First-principles data

According to PBEsol+D3(BJ), CH4 (methane) (I-43m) (pressurized to 1 GPa) has a cell volume per atom of 7.6 Å3/atom.
At the GGA-PBEsol level, antifluorite dimagnesium germanide (Fm-3m) shows a cell volume per atom of 21.5 Å3/atom.
At the r²SCAN level, V3Cu5 (Amm2) (remark: doubtful) shows a cell volume per atom of 12.5 Å3/atom.
At the HSEsol level, Ti2CuPd5 (I4/mmm) ((001)-plane biaxial strain: -2.4%) shows a cell volume per atom of 13.8 Å3/atom.
At the AM05 level, La2TiNbGe2 (P-4m2) ((001)-plane biaxial strain: +1%) shows a cell volume per atom of 22.7 Å3/atom.
At the revTPSS level, HfCu4Al (F-43m) shows a cell volume per atom of 13.4 Å3/atom.
At the GGA-PBEsol level, K2SrMgBi2 (P-4m2) shows a cell volume per atom of 38.3 Å3/atom.
At the PET-OMat-S (machine-learned potential) level, Cu2HgPbS4 (I-42m) shows a cell volume per atom of 22.8 Å3/atom.
At the optPBE-vdW level, BaMgZn2 (Amm2) shows a cell volume per atom of 28.3 Å3/atom.
At the GGA-PBEsol level, Si2CSn (Fmm2) ((001)-plane biaxial strain: +2.4%) shows a cell volume per atom of 19.1 Å3/atom.
At the rVV10 level, SrPb2O2Br2 (C2/m) shows a cell volume per atom of 26.1 Å3/atom.
At the LDA level, Pd2Si3 (P63/mmc) shows a cell volume per atom of 15.4 Å3/atom.
According to r²SCAN, FeHfF6 (R-3m) has a cell volume per atom of 16.6 Å3/atom.
At the GGA-PBEsol level, NbRuSi (P-6m2) shows a cell volume per atom of 14.6 Å3/atom.
At the MACE-MPA-0 (machine-learned potential) level, K2Ag2SeTe (P-6m2) shows a cell volume per atom of 31.1 Å3/atom.
According to vdW-DF-C09, AuYTe2 (R3m) has a cell volume per atom of 32.1 Å3/atom.
According to r²SCAN, YAg2 (I4/mmm) has a cell volume per atom of 21.2 Å3/atom.
At the GGA-PBEsol level, NbNiAs (P-62m) shows a cell volume per atom of 13.9 Å3/atom.
According to GGA-PBEsol, AgAlSiSe4 (I-4) (-2% [001] uniaxial strain) has a cell volume per atom of 23.6 Å3/atom.
According to SevenNet-l3i5 (machine-learned potential), Tl2PdHgF6 (C2/m) has a cell volume per atom of 18.5 Å3/atom.
Measurements on YVO4 (I41/amd) find a volume of 13.28 Å³/atom (diffraction). According to PET-OMAD-S+D3(BJ) (machine-learned potential), zircon-type yttrium vanadate has a cell volume per atom of 12.9 Å3/atom.
At the r²SCAN+D4 level, Ca4AsPF2 (Pmm2) shows a cell volume per atom of 21.6 Å3/atom.
According to HSE, Al4BSb5 (R3m) has a cell volume per atom of 27.1 Å3/atom.
At the GGA-PBEsol level, Mo6RhNi (Pm-3) shows a cell volume per atom of 14.5 Å3/atom.
At the GGA-PBEsol level, CdGaSbTe (R3m) shows a cell volume per atom of 31.2 Å3/atom.
According to LDA, BaAsO3 (Fm-3m) has a cell volume per atom of 12.6 Å3/atom.
At the PET-MAD-S 1.6 (machine-learned potential) level, Fr2AgBiBr6 (Fm-3m) shows a cell volume per atom of 36.3 Å3/atom.
At the LDA level, PbSn (Pmna) shows a cell volume per atom of 35.0 Å3/atom.
According to EAM (force field), Ta2MoCo (P4/mmm) has a cell volume per atom of 15.6 Å3/atom.
At the optB88-vdW level, Al3Ga2PAs4 (Imm2) (at 0.5 GPa) shows a cell volume per atom of 22.8 Å3/atom.
According to r²SCAN-L, Sr2PdAgP2 (P-6m2) has a cell volume per atom of 22.8 Å3/atom.
At the MACE-MPA-0 (machine-learned potential) level, AlInS2 (R-3m) shows a cell volume per atom of 21.2 Å3/atom.